First-principles data

## Pd6Te3Se [R3]
MACE-MPA-0 (machine-learned potential) results
remark: without LO-TO splitting
maximum zone-center phonon frequency (no LO-TO splitting): 145 cm-1

## hexagonal Zr₃Ir₂RhAl₃ [P6̄2m]
LDA results
DOS near E_F (about ±0.2 eV): 0.547 states/eV per atom

## In2SbBi [I-42d]
PBEsol results
atomic volume: 36.2 A^3/atom

## hexagonal InFeO₃, at 6 GPa
MACE-MPA-0 (machine-learned potential) results
remark: not the ground state
atomic volume: 11.9 A^3/atom
experiment: InFeO3 (P63/mmc) at ambient pressure: volume = 11.67 Å³/atom (296 K, diffraction)

## tetragonal TaVSi₂As₂ [P4mm]
HISS results
calculated electronic band gap: 0.00 eV

## Pd8Te [I4/mmm], -1% uniaxial strain along [001]
PBEsol results
atomic volume: 15.2 A^3/atom

## tetragonal ordered Mg₀.₅Cd₀.₂₅Zn₀.₂₅Te [P4̄m2]
TASK results
harmonic average of the effective mass of holes over crystal directions: 0.407 m0

## monoclinic ordered YOI₀.₂₅Br₀.₇₅ [Cm]
r2SCAN+D3(BJ) results
atomic volume: 21.7 A^3/atom

## La6Zn4AlIn [I4/mmm]
r2SCAN results
formation enthalpy: -0.38 eV/atom

## trigonal Co₂Ni [P3̄m1]
vdW-DF2 results
atomic volume: 11.6 A^3/atom

## Ti3TaSe6Te2 [P2/m]
r2SCAN+rVV10 results
formation enthalpy: -1.09 eV/atom

## cubic BaSrWAlO₆ [F4̄3m]
PET-MAD-S 1.6 (machine-learned potential) results
bulk elastic modulus: 180 GPa